- HfGeSi4N8 in Pm: HSE06@PBE calculated bandgap 4.25 eV
- Mn2AsBr in P3m1: TPSS (remark: doubtful: it includes the strain energy of another functional's geometry) ΔHf -0.07 eV/atom
- Zr3Mo4CrN8 in P3m1, +0.8% uniaxial strain along [0001]: DFT (PBEsol) (remark: doubtful) average strain perpendicular to the loading direction -0.245 %
- SiZr2GeO8 in Pmm2: DFT (PBEsol) D_calc 5.492 g/cc, avg. NN distance rNN 1.911 Å, lattice parameter along the a axis 3.202 Å, b 3.558 Å, lattice parameter c 10.91 Å, mean bond length between the Si site and its 4 nearest neighbours 1.840 Å
- HfCrC2 in R-3m: DFT (PBE) N(E) within ~0.2 eV of EF 0.631 states/eV per atom, Fermi velocity averaged over the Fermi surface 2.905 10⁵ m/s, spin polarization P close to the Fermi level 58.33 %, maximum local spin moment 1.703 μ_B, free-carrier plasma energy averaged over all directions 4.464 eV, unscreened plasma energy in the basal plane 4.367 eV
- SnC2O6 in C222: DFT (PBEsol) mean atomic volume 12.0 A^3/atom
- IrNiGeSi in Pmc21: MACE-MPA-0 (machine-learned potential) lowest zone-centre optic mode frequency (negative when imaginary) 88.54 cm-1
- BaLaNi2S6 in Fm-3m: PET-OMat-S (machine-learned potential) bulk elastic modulus 83 GPa
- monoclinic HfO2 in P21/c, +2% biaxial strain in the (001) plane, other dimensions held: DFT (PBE) hole effective mass mh* harmonically averaged over directions 2.323 mₑ, avg. in-plane stress (+ = tension) 9.457 GPa
- LiCuBr2 in P-4m2: r2SCAN+D3(BJ) mean atomic volume 22.3 A^3/atom
- gallium(II) sulfide, 2D form, lattice fixed to that of GaSe: PW91 (remark: without LO-TO splitting) highest optical phonon frequency at Γ 324 cm-1
- body-centered cubic gallium in Im-3m: r2SCAN meta-GGA mean atomic volume 18.1 A^3/atom; vs measured: Ga (Cmcm): volume 18.63 Å³/atom (220 K, diffraction)
- TiVO4 in Pmc21, ε_biax = +1% in the (001) plane: MACE-MPA-0 (machine-learned potential) mean atomic volume 17.1 A^3/atom
- Rb2KCo2O4 in Fdd2: PBE+U mean atomic volume 17.0 A^3/atom
- Cd2ZnS2Se in I-4m2, under biaxial strain of +1% in the (001) plane, other dimensions fixed: Stillinger-Weber (force field) lowest zone-centre optic mode frequency (negative when imaginary) 81.79 cm-1
- tin carbide in P-6m2: DFT-LDA (remark: without LO-TO splitting) highest optical phonon frequency at Γ 740 cm-1
- Li3Fe3PdO8 in R-3m, ε_biax = +1.6% in the (0001) plane: DFT (PBEsol) (remark: doubtful: two programs disagree under PBEsol) N(E) within ~0.4 eV of EF 0.386 states/eV per atom
- IrMoO5 in Amm2, -1.6% biaxial strain in the (001) plane: DFT (PBEsol) (remark: doubtful) N(E) within ~0.2 eV of EF 0.246 states/eV per atom
- V2H in C222: PBE+U N(E) within ~0.2 eV of EF 0.677 states/eV per atom, Fermi velocity averaged over the Fermi surface 3.330 10⁵ m/s
- AuTeI in P21/c, ε_biax = -3% in the (010) plane: PBE+D3(BJ) lattice parameter along the a axis 6.832 Å, b 7.819 Å, lattice parameter c 7.199 Å, D_calc 8.097 g/cc, avg. NN distance rNN 2.674 Å, shortest center-to-vertex distance in the Te coordination polyhedron 2.662 Å; vs measured: AuTeI (P21/c): a = 7.313, b = 7.624, c = 7.255 Å (crystal structure determination, on the paper's own axes)
- NaBiTi2O6 in C2/m: r2SCAN meta-GGA D_calc 4.603 g/cc, avg. NN distance rNN 1.940 Å, lattice parameter along the a axis 10.79 Å, b 5.424 Å, lattice parameter c 5.624 Å, interaxial angle β in the conventional cell 111.8 deg; vs measured: Na0.5Bi0.5TiO3 (alloy, rhombohedral perovskite, R3c): density 6.01 g/cm³ (ceramic, X-ray density, powder XRD Rietveld)
- scandium aluminate in R-3, R3-ordered, unlike-pair fraction 57%: SevenNet-l3i5+D3(BJ) (machine-learned potential) relative energy vs. R3c ordering 21.69 meV/atom
- Pb2TiZrO6 in P4/mmm: r2SCAN meta-GGA mean atomic volume 13.3 A^3/atom
- CrTaTe4 in P2/m, no spin: vdW-DF-cx (remark: doubtful: it includes the strain energy of another functional's geometry) E − E(FM start) 580.1 meV per Cr atom
- barium indium niobate in P4/mmm, ε_biax = +2% in the (001) plane: SevenNet-l3i5 (machine-learned potential) mean atomic volume 15.4 A^3/atom
- ScBi2AlO6 in R3, ε_biax = +1% in the (0001) plane: SCAN calculated lowest direct bandgap 3.313 eV
- W3ReS4Se4 in P3m1, ε_biax = +1% in the (0001) plane: r2SCAN+D3(BJ) mean atomic volume 19.4 A^3/atom
- W3MoSe8 in Imm2, ε_biax = +1% in the (001) plane: CHGNet 0.3.0+D3(BJ) (machine-learned potential) mean atomic volume 20.3 A^3/atom
- Pb2SiSe4 in P21/c, +1% uniaxial strain along [001]: DFT-LDA calculated bandgap 1.62 eV
- hcp zinc in P63/mmc, ε_biax = +0.75% in the (11-20) plane: vdW-DF lowest zone-centre optic mode frequency (negative when imaginary) 98.24 cm-1
- Hf4SSe6Te in Pm, ε_biax = -1.2% in the (001) plane: PBE0 (remark: doubtful: the run may have ended in a false, metastable or unconverged electronic or spin state) calculated bandgap 0.00 eV
- 2H-copper gallium oxide, ε_biax = -1% in the (0001) plane: GW (G0W0@PBE) calculated lowest direct bandgap 2.704 eV; vs measured: CuGaO2 (Pna21): optical gap 1.47 eV (at an unstated temperature, by diffuse reflectance, on a powder)